PBEsol predicts that TaMo (Pm-3m) has a theoretical density of 14.07 g/cc, a mean nearest-neighbour distance of 2.769 Å, a length of lattice vector a of 3.197 Å and a mean Mo-site bond distance (CN = 8) of 2.769 Å.
SevenNet-0 (machine-learned potential) gives PbB2GeO6 (R-3) (-1.5% isotropic strain within the (0001) plane) a volume per atom of 11.3 Å³ per atom.
As measured, WSSe (R3m) has an optical gap of 1.77 eV (film, 1 layer, 295 K, micro-photoluminescence peak). GW (G0W0@PBE) predicts that WSSe (R3m) has a calculated VBM–CBM gap of 1.17 eV.
rev-vdW-DF2 predicts that ScGe2SbS5 (P3m1) (-2% biaxial strain in the (0001) plane) has a lattice strain perpendicular to the (0001) planes of 1.408 %.
r2SCAN predicts that In6GaSbAs6 (R3m) (at 1.5 GPa) has a volume per atom of 27.9 Å³ per atom.
LDA predicts that VCoSi (F-43m) has an electron effective mass m* of 0.32 m_e.
In the lab, unstrained ZnSe (F-43m) shows a volume of 22.76 Å³/atom (diffraction). PET-OMat-S (machine-learned potential) gives zinc-blende ZnSe (F-43m) (+2% biaxial strain in the (111) plane) a volume per atom of 24.3 Å³ per atom.
RPBE predicts that NiSi2 (Fm-3m) has a K0 of 138 GPa.
SevenNet-0 (machine-learned potential) predicts that HfRu2IrO8 (Pmmm) has a volume per atom of 11.4 Å³ per atom.
HSE06@PBE gives β-sodium metagallate a calculated minimum direct band gap of 4.636 eV.
In the lab, unstrained HgGa2S4 (defect chalcopyrite, I-4) shows a band gap of 2.84 eV (298 K). GLLB-SC gives defect chalcopyrite mercury gallium sulfide (+1.5% isotropic strain within the (001) plane) a calculated VBM–CBM gap of 2.93 eV.
PBE+D3(BJ) gives MgZnI4 (P2/m) a mean I-site bond distance (CN = 3) of 2.876 Å.